| formula | space group | case | theory | remark | result | lab value |
|---|---|---|---|---|---|---|
| rhombohedral BaTiO$_{3}$ | - | (0001)-plane biaxial strain: -1.2% | PBE | - | lattice constant a 5.657 angstrom; unit cell dimension c 7.088 angstrom; D$_{calc}$ 5.914 g/cc; mean NN distance 2.060 angstrom; minimum distance from Ba to its nearest neighbors 2.785 angstrom; longest Ba bond length in the first coordination shell 2.962 angstrom | unstrained BaTiO3 (R3m): a = 5.654, c = 6.954 Å (diffraction); unstrained BaTiO3 (tetragonal, P4mm): density = 6.02 g/cm³ (calculated from crystal structure) |
| PbHgS$_{2}$ | R3m | at 1.5 GPa | r²SCAN+D3(BJ) | - | lattice constant a 3.932 angstrom; unit cell dimension c 20.53 angstrom; D$_{calc}$ 8.556 g/cc; mean NN distance 2.790 angstrom; minimum distance from S to its nearest neighbors 2.722 angstrom; longest S bond length in the first coordination shell 2.943 angstrom | - |
| YSc$_{2}$InN$_{4}$ | I-4m2 | under uniaxial strain of -1% in the [001] direction | PBEsol | - | lattice constant a 4.640 angstrom; unit cell dimension c 9.148 angstrom; D$_{calc}$ 5.895 g/cc; mean NN distance 2.228 angstrom; minimum distance from In to its nearest neighbors 2.321 angstrom; longest In bond length in the first coordination shell 2.390 angstrom | - |
| Sc$_{2}$YN$_{3}$ | P-3m1 | (0001)-plane biaxial strain: +0.5% | PBEsol | - | lattice constant a 3.272 angstrom; unit cell dimension c 7.955 angstrom; D$_{calc}$ 4.970 g/cc; mean NN distance 2.293 angstrom; minimum distance from Y to its nearest neighbors 2.371 angstrom; longest Y bond length in the first coordination shell 2.371 angstrom | - |
| Na3OI | Pm-3m | - | PBE | - | lattice constant a 4.739 angstrom; D$_{calc}$ 3.306 g/cc; mean NN distance 2.566 angstrom; minimum distance from Na to its nearest neighbors 2.369 angstrom; longest Na bond length in the first coordination shell 2.369 angstrom | a = 4.689 Å (295 K, powder X-ray diffraction) |
| MnPd$_{3}$SiGe | Pnma | - | PBE | - | lattice constant a 6.807 angstrom; lattice parameter b 3.162 angstrom; unit cell dimension c 16.36 angstrom | - |
| Tm$_{7}$Ni$_{4}$InGe$_{12}$ | P4/m | - | PBE | - | lattice constant a 10.29 angstrom; unit cell dimension c 4.202 angstrom | - |
| Si$_{2}$GeC | Cm | under uniaxial strain of -1% in the [010] direction | PBEsol | - | lattice constant a 12.63 angstrom; lattice parameter b 3.416 angstrom; unit cell dimension c 6.151 angstrom; D$_{calc}$ 3.899 g/cc; mean NN distance 2.037 angstrom; minimum distance from C to its nearest neighbors 1.899 angstrom | - |
| RuO4 | C2/c | +1.6% uniaxial strain along [001] | r²SCAN+D3(BJ) | - | lattice constant a 9.132 angstrom; lattice parameter b 4.299 angstrom; unit cell dimension c 8.404 angstrom; D$_{calc}$ 3.735 g/cc; mean NN distance 1.688 angstrom; minimum distance from O to its nearest neighbors 1.688 angstrom | unstrained RuO4 (monoclinic, C2/c): density = 3.29 g/cm³ (298 K) |
| ordered PdSn$_{0.5}$Ge$_{0.5}$ | Pmn2$_{1}$ | under uniaxial strain of -3% in the [100] direction | r²SCAN | - | lattice constant a 3.520 angstrom; lattice parameter b 6.252 angstrom; unit cell dimension c 6.432 angstrom; D$_{calc}$ 9.482 g/cc; mean NN distance 2.581 angstrom; minimum distance from Sn to its nearest neighbors 2.692 angstrom | - |
| Ba$_{2}$FeTaO$_{6}$ | P4/mmm | - | PBE | not the ground state | lattice constant a 4.035 angstrom; unit cell dimension c 8.536 angstrom; D$_{calc}$ 7.258 g/cc; mean NN distance 2.164 angstrom; minimum distance from Ba to its nearest neighbors 2.805 angstrom; longest Ba bond length in the first coordination shell 3.075 angstrom | - |
| InGa5Al2Se8 | P3m1 | -3% biaxial strain in the (0001) plane | PBE+D3(BJ) | - | lattice constant a 3.681 angstrom; unit cell dimension c 32.81 angstrom; D$_{calc}$ 4.957 g/cc; mean NN distance 2.468 angstrom; minimum distance from Ga to its nearest neighbors 2.448 angstrom; longest Ga bond length in the first coordination shell 2.606 angstrom | - |
| IrPtGe$_{2}$ | Pmn2$_{1}$ | at 6 GPa | r²SCAN | - | lattice constant a 3.638 angstrom; lattice parameter b 5.515 angstrom; unit cell dimension c 6.159 angstrom; D$_{calc}$ 14.31 g/cc; mean NN distance 2.457 angstrom; minimum distance from Ir to its nearest neighbors 2.468 angstrom | - |
| AgNiPCl | R3m | - | PBEsol | - | lattice constant a 3.199 angstrom; unit cell dimension c 22.11 angstrom; D$_{calc}$ 5.924 g/cc; mean NN distance 2.325 angstrom | - |
| Hf$_{2}$TiSe$_{4}$Te$_{2}$ | P3m1 | (0001)-plane biaxial strain: +2.4% | r²SCAN+D3(BJ) | - | lattice constant a 3.842 angstrom; unit cell dimension c 18.88 angstrom; D$_{calc}$ 6.717 g/cc; mean NN distance 2.690 angstrom; minimum distance from Ti to its nearest neighbors 2.570 angstrom; longest Ti bond length in the first coordination shell 2.825 angstrom | - |
| rutile-type CaBr$_{2}$ | - | - | r²SCAN | - | lattice constant a 6.813 angstrom; unit cell dimension c 4.367 angstrom; D$_{calc}$ 3.275 g/cc; mean NN distance 2.900 angstrom; minimum distance from Ca to its nearest neighbors 2.900 angstrom; longest Ca bond length in the first coordination shell 2.909 angstrom | CaBr2 (Pnnm): density = 3.38 g/cm³ (298 K) |